Mg$_2$ZnO$_3$ (space group I4/mmm, #139) was studied in SCAN+rVV10, where its mean atomic volume equals 9.3 Å^3/atom.
MgLu2HfO6 (space group R3) was studied in GGA-PBEsol (remark: doubtful), where its hole effective mass (harmonic mean over directions) equals 1.277 m0.
Sr$_2$AgSi (space group Amm2, #38) was studied in GGA-PBEsol, where its ν (Hill average) equals 0.285, its v$_L$ (polycrystal) equals 3.745 km/s, its aggregate shear-wave velocity V$_S$ equals 2.055 km/s and its Debye characteristic temperature from elastic data equals 221.8 K.
Within r²SCAN, CaMgSe$_2$ (space group R-3m, #166) is found to have a calculated lowest direct band-gap energy E$_{dir}$ of 3.444 eV.
Cs$_2$PdH$_6$ (space group Fm-3m, #225) was studied in GGA-PBEsol, where its shear modulus (VRH average) equals 5.55 GPa, its Young's modulus (Voigt–Reuss–Hill average) equals 14.66 GPa, its elastic tensor component C$_{11}$ equals 20.86 GPa, its elastic tensor component C$_{12}$ equals 9.90 GPa and its elastic tensor component C$_{44}$ equals 5.60 GPa.
CaAg$_2$In (space group Fm-3m, #225) (at 6 GPa) was studied in LDA, where its density of states N(E) averaged over approximately E$_F$ ± 0.2 eV equals 0.409 states/eV per atom and its ⟨v$_F$⟩ equals 7.954 10⁵ m/s.
Within LDA, YInGaAlN4 (space group Pm) (remark: doubtful: it includes the strain energy of another functional's geometry) is found to have a mixing energy relative to YGa$_2$AlN$_4$ and YIn$_2$AlN$_4$ in the Pmm2 structure of 0.683 meV per atom.
SrAg$_2$S$_2$ (space group I4$_1$/amd, #141) (-2% uniaxial strain along [110]) was studied in HSE06, where its calculated lowest direct band-gap energy E$_{dir}$ equals 2.955 eV, its energy relative to the unstrained structure equals 1.059 meV per atom and its longitudinal stress in uniaxial tension (+) or compression (−) equals -0.702 GPa.
Within r²SCAN, NiAs-type IrSn (remark: without LO-TO splitting) is found to have a highest Γ-point phonon frequency of 172 cm⁻¹.
Within GGA-PBEsol, sodium zinc arsenate (space group I-4, #82) is found to have a mean atomic volume of 14.4 Å^3/atom.
Within rev-vdW-DF2, 1T-PdSe2 (space group P-3m1) (at 10 GPa) is found to have a lowest optical phonon frequency at Γ (imaginary shown as negative) of 117.6 cm⁻¹.
MgMn$_2$P$_2$ (space group P-3m1, #164) was studied in r²SCAN (remark: doubtful), where its ΔH$_f$ equals -0.47 eV per atom.
Ti$_3$TaRu$_4$ (space group P4/mmm, #123) was studied in GGA-PBEsol, where its mean atomic volume equals 14.5 Å^3/atom.
copper germanium sulphide (space group Imm2, #44) was studied in HSE06 (remark: doubtful), where its calculated energy gap equals 0.75 eV. When Cu2GeS3 (Cc) is measured, the band gap is 1.65 eV (powder, 295 K, quantum-efficiency edge).
Within HSE06, SnSiGe$_2$ (space group P3m1, #156) is found to have a calculated energy gap of 0.00 eV.
Within GGA-PBEsol, Ca$_2$ZnSnN (space group P4/mmm, #123) is found to have a density of states N(E) averaged over approximately E$_F$ ± 0.2 eV of 0.347 states/eV per atom, a shear modulus (VRH average) of 38.67 GPa, a Young's modulus (Voigt–Reuss–Hill average) of 96.23 GPa, an elastic tensor component C$_{11}$ of 105.7 GPa, an elastic tensor component C$_{12}$ of 8.16 GPa and an elastic tensor component C$_{13}$ of 63.51 GPa.